hybrid DFT (HSE06) gives Ga3AlAsSb3 (Cm, No. 8) a heat of formation of -0.3 eV/atom.
DFT (r2SCAN) gives RuCu4Al5 (P4/m, No. 83) a phonon resistivity ρph perpendicular to c at T = 300 K of 12.44 uOhm cm, an e-ph resistivity at 300 K (I ∥ c) of 11.05 uOhm cm, an electron-phonon coupling constant λ of 0.221 and an electronic MFP λe (T = 300 K) of 19.68 nm.
DFT (r2SCAN) predicts that In3GaP3As (Pm, No. 6) (under biaxial strain of -2.25% in the (001) plane) has a strain energy of 11.11 meV atom⁻¹ and a mean biaxial stress (tension positive) of -3.218 GPa.
DFT (PBEsol) predicts that WMo2 (P-1, No. 2) ((010) biaxial strain, ε∥ = +3%, ε⊥ = 0) has a wavenumber of the lowest-lying optical phonon at the Brillouin zone centre (negative if imaginary) of 110.1 1/cm.
DFT (PBEsol) predicts that YIn2BiSeS3 (Pm, No. 6) has a GH of 22.45 GPa, an aggregate Young's modulus Y (VRH) of 57.16 GPa, a νH of 0.273, an isotropic aggregate VP of 3.562 km/s, a transverse sound velocity vt of the polycrystalline aggregate of 1.991 km/s and a ΘD (elastic) of 223.4 K.
DFT (r2SCAN) gives LiAuMoO4 (I-4) (remark: doubtful: two programs disagree under PBEsol) a hole effective mass mh* harmonically averaged over directions of 2.824 m_e.
rVV10 gives WO2Cl2 (Pmc21) (-1% biaxial strain in the (100) plane) a wavenumber of the lowest-lying optical phonon at the Brillouin zone centre (negative if imaginary) of 37.77 1/cm.
DFT (r2SCAN) gives VFeCoZn (F-43m, No. 216) an average DOS within approximately ±0.2 eV of the Fermi level of 0.240 states/eV per atom and a Fermi velocity averaged over the Fermi surface of 1.570 10⁵ m/s.
DFT (r2SCAN) gives Sr6Cu2AuBi3 (Immm) (on the lattice of Ca6Cu2AuBi3) an average nearest-neighbor distance ⟨dNN⟩ of 3.254 Å and a mean Sr-site bond distance (CN = 8) of 3.264 Å.
BEEF-vdW predicts that AuInO2 (R-3m, No. 166) has an average DOS within approximately ±0.2 eV of the Fermi level of 0.209 states/eV per atom and a Fermi velocity averaged over the Fermi surface of 1.717 10⁵ m/s.
DFT (r2SCAN) gives Ba4GeP (P4/mmm, No. 123) (+5.4% shear deformation between [110] and [001]) a wavenumber of the lowest-lying optical phonon at the Brillouin zone centre (negative if imaginary) of 33.01 1/cm.
PET-OMAD-S (machine-learned potential) gives zirconium silicon sulfide (ZrSiS) (P4/nmm, No. 129) an elastic stiffness constant C44 of 78.31 GPa, a νH of 0.234, an isotropic aggregate VP of 6.930 km/s, a transverse sound velocity vt of the polycrystalline aggregate of 4.081 km/s and a ΘD (elastic) of 528.3 K.
DFT (PBEsol) predicts that BaAg2SiS3Se (Cm) has a heat of formation of -0.9 eV/atom.
hybrid DFT (HSE06) predicts that Pt2SiGe3 (Pn-3m, No. 224) has a calculated band-gap energy of 0.0 eV.
mBEEF predicts that ZnSe (Fm-3m) (+2% biaxial strain in the (001) plane) has a V/N of 19 Å³/atom. In the lab, unstrained ZnSe (F-43m) shows a volume of 22.76 Å³/atom (diffraction).
DFT (PBEsol) gives CaMn2Bi2 (P2_1/m, No. 11) (remark: not the ground state) an a of 7.531 Å, a cell length b of 4.058 Å, a unit-cell edge length c of 7.722 Å, a calculated density of 8.038 g/cm^3, an average nearest-neighbor distance ⟨dNN⟩ of 2.820 Å and a β (conventional cell) of 96.16 °.